{"compound": "monoclinic SmNbO₄", "method": "DFT-HSE06", "magnetization M [μ_B/atom]": 0.83}
{"compound": "Ca₆AuAg", "space_group": "I4/mmm, #139", "method": "DFT-PBEsol", "lowest zone-center optical phonon frequency (negative if imaginary) [cm^-1]": 47.02}
{"compound": "PdZrSb₂", "space_group": "P4/nmm, #129", "method": "r2SCAN+SOC", "remark": "doubtful: it includes the strain energy of another functional's geometry", "formation enthalpy [eV atom⁻¹]": -0.59}
{"compound": "CsSbF₄", "space_group": "C2, #5", "method": "DFT-r2SCAN", "average volume per atom [A^3/atom]": 22.0, "experiment": "CsSbF4 (Pbam): volume = 20.03 Å³/atom (diffraction)"}
{"compound": "Hf2NbGa", "space_group": "P4/mmm", "system": "(110) surface, 12.1 Å film", "method": "DFT-PBEsol", "density of states within about 0.2 eV of the Fermi energy [states/eV per atom]": 1.136}
{"compound": "EuMoO4", "space_group": "C2/c", "system": "S substituting for O, 1 in 16", "method": "DFT-HSE06", "remark": "doubtful: the cell isn't fully relaxed", "computed largest gap near E_F [eV]": 1.199, "computed gap between the highest occupied and lowest unoccupied levels [eV]": 1.199, "net μ_spin per cell [Bohr magnetons]": 28, "max. atomic spin moment m_s [Bohr magnetons]": 6.872}
{"compound": "Zr3Ir2RhAl3", "space_group": "P31m", "system": "neutral Al-on-Zr antisite, 27-atom cell", "method": "DFT-r2SCAN", "density of states within about 0.4 eV of the Fermi energy [states/eV per atom]": 0.529}
{"compound": "Ga₄NP₂As", "space_group": "P3m1, #156", "system": "neutral Gaᵢ, 32-atom host supercell", "method": "vdW-DF-C09", "density of states within about 0.4 eV of the Fermi energy [states/eV per atom]": 0.102}
{"compound": "Nb₄B₂SnAs", "space_group": "P6̄m2, #187", "system": "(112̄0) surface, 5.0 Å thick", "method": "DFT-r2SCAN", "density of states within about 0.2 eV of the Fermi energy [states/eV per atom]": 0.487}
{"compound": "Sr₄SbP₂", "space_group": "I4̄2d, #122", "system": "neutral v_P, 28-atom host supercell", "method": "DFT-r2SCAN", "density of states within about 0.4 eV of the Fermi energy [states/eV per atom]": 0.463}
{"compound": "CaMnF₆", "space_group": "Fm3̄m, #225", "system": "(001) surface, 4.0 Å thick", "method": "DFT-r2SCAN", "specific surface energy [J m⁻²]": 0.39}
{"compound": "RbLiCl2", "space_group": "Cmcm", "system": "neutral Cl-on-Li antisite, 48-atom cell", "method": "r2SCAN+D3(BJ)", "computed largest gap near E_F [eV]": 3.326, "computed gap between the highest occupied and lowest unoccupied levels [eV]": 2.140}
{"compound": "SrCa₃Ag₄", "space_group": "Pmm2, #25", "method": "AM05", "density of states within about 0.4 eV of the Fermi energy [states/eV per atom]": 0.546}
{"compound": "ZrNb5Au2", "space_group": "P-4m2", "method": "MACE-MPA-0 (machine-learned potential)", "speed of sound (shear waves, polycrystal) [km s⁻¹]": 2.388, "θ_D^el [K]": 302.6}
{"compound": "VB", "space_group": "Pnma, #62", "method": "DFT (LDA)", "remark": "doubtful: it includes the strain energy of another functional's geometry", "formation enthalpy [eV atom⁻¹]": -0.88, "experiment": "VB (Cmcm): formation enthalpy = -138.49 kJ/mol (298 K)"}
{"compound": "Cs₂CaZn₂Se₂S₂", "space_group": "C2/m, #12", "method": "vdW-DF-C09", "mixing energy relative to Cs₂CaZn₂S₄ and Cs₂CaZn₂Se₄ in the C2/m structure [meV atom⁻¹]": 3.868}